crystal & symmetry & case & measured & method & result \\
\hline
4H-SnS2 & P63mc & +3.6% shear strain between [0001] and [1-100] & unstrained SnS2 (4-layer polytype, P63mc): band gap 2.22 eV (optical absorption) & evGW0@r2SCAN & theoretical VBM–CBM gap 2.6 eV \\
LiTlS & P4/nmm & - & - & HSE06 hybrid DFT & m$_e$* 0.26 m0 \\